Calculated properties

crystal & space group & case & functional & result & observed \\
\hline
SiTaC$_2$ & R$\bar{3}$m & - & DFT (PBEsol) & density 9.993 g/cm³; mean distance to the nearest neighbour 2.092 Å; lattice constant a 2.974 Å; lattice constant c 15.17 Å; mean distance from the Si site to its 6 nearest neighbours 2.048 Å & - \\
blue gold (In$_2$Au) & - & +0.8% biaxial strain in the (001) plane & DFT (PBEsol) & density 10.06 g/cm³; mean distance to the nearest neighbour 2.838 Å; shortest distance from Au to its first shell of neighbours 2.838 Å; longest distance from Au to its first shell of neighbours 2.838 Å; strain normal to the (001) plane -1.119 % & unstrained In2Au (Fm-3m): density 10.3 g/cm³ \\
Sr & Fm$\bar{3}$m & - & DFT (PBEsol) & density 2.807 g/cm³; mean distance to the nearest neighbour 4.185 Å; lattice constant a 5.918 Å; mean distance from the Sr site to its 12 nearest neighbours 4.185 Å & density 2.6 g/cm³ (α (fcc)), a = 6.06 Å (fcc, 298 K) \\
calcium silicide (CaSi$_2$) & I4/mmm & - & DFT (r2SCAN) & density 2.219 g/cm³; mean distance to the nearest neighbour 2.439 Å; lattice constant a 4.224 Å; lattice constant c 8.074 Å; mean distance from the Si site to its first shell of neighbours 2.186 Å & CaSi2 (C12, R-3m): density 2.5 g/cm³ \\
MoVN2 & P-6m2 & - & DFT (PBEsol) & density 7.990 g/cm³; mean distance to the nearest neighbour 2.083 Å; lattice constant a 2.828 Å; lattice constant c 5.247 Å; mean distance from the Mo site to its 6 nearest neighbours 2.119 Å & - \\
ordered Sn$_{0.25}$Si$_{0.75}$ & P3m1 & - & DFT (r2SCAN) & density 3.593 g/cm³; mean distance to the nearest neighbour 2.421 Å; lattice constant a 4.024 Å; lattice constant c 6.689 Å; mean distance from the Sn site to its 4 nearest neighbours 2.547 Å & - \\
vanadium tungsten silicide (VWSi$_4$) & Cmmm & - & DFT (PBEsol) & density 7.400 g/cm³; mean distance to the nearest neighbour 2.564 Å; lattice constant a 4.476 Å; lattice constant b 7.787 Å; lattice constant c 4.470 Å; mean distance from the V site to its 10 nearest neighbours 2.582 Å & - \\
InZnSb & P4/nmm & - & DFT (PBEsol) & density 6.959 g/cm³; mean distance to the nearest neighbour 2.925 Å; lattice constant a 3.976 Å; lattice constant c 9.116 Å; mean distance from the In site to its 9 nearest neighbours 3.353 Å & - \\
CsCl-type RuGa & - & - & DFT (PBEsol) & density 10.61 g/cm³; mean distance to the nearest neighbour 2.590 Å; lattice constant a 2.990 Å; mean distance from the Ga site to its 8 nearest neighbours 2.590 Å & a = 3.01 Å (diffraction) \\
cadmium zinc sulfide (CdZn$_2$S$_3$) & P3m1 & - & DFT (PBEsol) & density 4.473 g/cm³; mean distance to the nearest neighbour 2.348 Å; lattice constant a 3.885 Å; lattice constant c 9.636 Å; mean distance from the Cd site to its 4 nearest neighbours 2.484 Å & - \\
hafnium niobium carbide (HfNbC$_2$) & P4/nmm & 2 + 2 superlattice & DFT (PBEsol) & density 10.58 g/cm³; mean distance to the nearest neighbour 2.232 Å; lattice constant a 3.204 Å; lattice constant c 9.032 Å; mean distance from Hf to its 6 nearest neighbours 2.274 Å; mean distance from Nb to its 6 nearest neighbours 2.252 Å & - \\
Ga2InAs2Sb & I-4m2 & - & DFT (PBEsol) & density 5.499 g/cm³; mean distance to the nearest neighbour 2.540 Å; lattice constant a 4.209 Å; lattice constant c 17.93 Å; mean distance from the In site to its 4 nearest neighbours 2.627 Å & - \\